- Li3CuB3O7 (P-1): hybrid DFT (HSE06) calculated band gap 4.52 eV
- KBa2Cr2F11 (I4/mmm): hybrid DFT (HSE06) calculated band gap 5.88 eV
- cubic In₄SnSe₄ (Pa3̄): hybrid DFT (HSE06) calculated band gap 1.72 eV [measured: band gap 1.6 eV (powder, diffuse reflectance UV-visible spectroscopy)]
- tetragonal Rb₂LaReN₄ (I4̄): hybrid DFT (HSE06) calculated band gap 2.88 eV
- rhombohedral RbCeTeSe (R3m): hybrid DFT (HSE06) calculated band gap 2.41 eV
- orthorhombic cadmium orthogermanate (Fddd): hybrid DFT (HSE06) calculated band gap 2.68 eV [measured: Cd2GeO4 (amorphous): optical gap 3.4 eV]
- rhombohedral CdAl₄As₄S (R3m): hybrid DFT (HSE06) calculated band gap 2.26 eV
- BaZn2(AsO4)2 (P21/c): hybrid DFT (HSE06) calculated band gap 5.20 eV
- hexagonal Fe₆Ge₂Si (P6̄2m): hybrid DFT (HSE06) calculated band gap 0.00 eV
- tetragonal Cs₄LiNp₃O₁₂ (I4/mmm): r²SCAN+U calculated band gap 1.44 eV
- rhombohedral Na₄Y₃PaSe₈ (R3̄m): r²SCAN+rVV10 calculated band gap 0.00 eV
- orthorhombic KBiCd₂F₈ (Pmmm): hybrid DFT (HSE06) calculated band gap 5.56 eV
- monoclinic Li₂NdErSe₄ (P2/m): hybrid DFT (HSE06) (remark: 4f levels left out) calculated band gap 2.22 eV
- tetragonal Lu₅Rh₄Ge₁₀ (P4/mbm): DFT (r2SCAN) calculated band gap 0.00 eV [measured: band gap 0 eV (tP38 (Co4Sc5Si10 type), a metal, no gap)]
- trigonal manganese pyroantimonate: r²SCAN+U calculated band gap 0.97 eV
- rhombohedral Rb₄MgAs₂ (R3̄m): hybrid DFT (HSE06) calculated band gap 0.91 eV
- InPaI6 (C2/m): hybrid DFT (HSE06) calculated band gap 1.68 eV
- triclinic C₁₀H₁₀CaO₈S₂ (P1̄): r²SCAN+rVV10 calculated band gap 3.05 eV
- InGaSnO5 (P2/m): GW (G0W0@r²SCAN) calculated band gap 3.81 eV
- RbLaHgSe3 (Cmcm): hybrid DFT (HSE06) calculated band gap 2.24 eV
- monoclinic Fe₂Rh₆Pd (C2/m): hybrid DFT (HSE06) calculated band gap 0.00 eV
- CsPrS2 (R-3m): hybrid DFT (HSE06) (remark: 4f levels left out) calculated band gap 3.01 eV
- trigonal K₃PuNb₂O₉ (P3̄m1): DFT (r2SCAN) calculated band gap 1.20 eV
- orthorhombic LaIrSn₂ (Immm): DFT (r2SCAN) calculated band gap 0.00 eV